First-principles data

r2SCAN meta-GGA predicts that CuIrO₂ (copper iridium oxide) (R3̄m) has an average volume per atom of 12.2 Å³/atom. r2SCAN meta-GGA predicts that Al₂Ti₂O₇ (aluminum titanium oxide) (Cm) has a heat of formation of -3.27 eV/atom. PBEsol+DMFT at 600 K with a fixed double counting, paramagnetic gives the Fe-Pt compound Fe₃Pt (Pm3̄n) (double counting: fixed, kelvin: 600) a PM-state E_gap (DMFT) of 0.0 eV, a largest dynamically screened local magnetic moment along a single axis in the paramagnetic phase (DMFT) of 2.4 μB and a largest equal-time local moment ⟨m_z²⟩^(1/2) from dynamical mean-field theory (DMFT) of 2.69 μB. r2SCAN+rVV10 predicts that KEuCu₂Te₄ (potassium europium copper telluride) (P4mm) has an average volume per atom of 26.8 Å³/atom. GGA-PBE predicts that Na₅Co₃H₁₂ (sodium cobalt hydride) (Im3̄m) has a largest local moment of 0.43 μB, a net magnetization of 0.10 T, an abs((N_↑ − N_↓)/(N_↑ + N_↓)) at EF of 43 % and an energy by which FM order is favored over the best competing order of 1 meV per magnetic atom. a learned potential, on a structure that the potential relaxed and DFT didn't predicts that CsBiCoO₄ (cesium bismuth cobalt oxide) (P2₁) has a MLIP-relaxed volume (no DFT relaxation) of 17.48 Å³/atom, an E_f (MLIP energy and geometry, not DFT-relaxed) of -1.189 eV/atom and an energy relative to competing phases from a machine-learning potential, on a geometry optimized with the potential but not with DFT of 160 meV/atom. r2SCAN meta-GGA gives BrIMg (I4₁22) a calculated density of 2.93 g/cc, a formation energy ΔEcp relative to the most competing phases of 102 meV/atom and a cohesive energy Ec of 2.80 eV/atom. r2SCAN meta-GGA predicts that germanium (Ge) (I4/mmm) has an average volume per atom of 20.5 Å³/atom. Experimentally, Ge (Fd-3m) has a volume of 22.64 Å³/atom (298 K, diffraction). HSE06 hybrid DFT predicts that Rb2NiF6 (Fm-3m) has a calculated band gap of 4.68 eV. r2SCAN+rVV10 gives KFe4Se4 (Amm2) a largest local moment of 3.16 μB, a net magnetization of 0.00 T and an energy by which FM order is favored over the best competing order of -153 meV per magnetic atom. r2SCAN meta-GGA predicts that FeMoO4 (F-43m) has a calculated density of 2.35 g/cc, a formation energy ΔEcp relative to the most competing phases of 103 meV/atom and a cohesive energy Ec of 5.44 eV/atom. When FeMoO4 (β (MnMoO4 type, monoclinic), C2/m) is measured, the density is 4.368 g/cm³ (X-ray density). HSE06 hybrid DFT predicts that BiFS₂Sr (P4/nmm) has a calculated band gap of 1.22 eV. When it is measured, the optical gap is 1.07 eV (at an unstated temperature, by optical absorption, on a powder). r2SCAN meta-GGA predicts that TaReGe (tantalum rhenium germanide) (Ima2) has a calculated band gap of 0.00 eV. r2SCAN meta-GGA gives the V-Fe-Ir compound VFe₂Ir₃ (C2/m) a magnetic moment of 0.49 Bohr magnetons per atom. r2SCAN+U fit to orders, Monte Carlo predicts that VOF (Pnma) has a Curie temperature from energy mapping of 256 K. r2SCAN+U gives Co3AsO6 (R3) a heat of formation of -1.36 eV/atom. r2SCAN meta-GGA predicts that lithium monoboride (LiB) (Fd3̄m) has an average volume per atom of 7.0 Å³/atom. r2SCAN+rVV10 gives Br₂O₂Rb₄ (I4/mmm) a calculated density of 3.48 g/cc, a formation energy ΔEcp relative to the most competing phases of 13 meV/atom and a cohesive energy Ec of 3.07 eV/atom. GGA-PBE predicts that IrF3 (R-3c) has a heat of formation of -1.26 eV/atom. Experimentally, it has a formation enthalpy of -1013 kJ/mol for Ir2F6 (0 K). r2SCAN+rVV10 gives CrAsTe3 (P3m1) a magnetic moment of 0.00 Bohr magnetons per atom. r2SCAN+rVV10 gives NaNbTe₂ (sodium niobium telluride) (P6₃/mmc) an average volume per atom of 25.1 Å³/atom. r2SCAN+U gives Cs₂MnPdCl₆ (cesium manganese palladium chloride) (P4/mmm) an average volume per atom of 26.1 Å³/atom. HSE06 hybrid DFT gives Sr₂LuTaO₆ (strontium lutetium tantalum oxide) (I4/m) a calculated band gap of 5.46 eV. GGA-PBE predicts that NiHfTa₂O₈ (nickel hafnium tantalum oxide) (Cmm2) has a heat of formation of -2.61 eV/atom.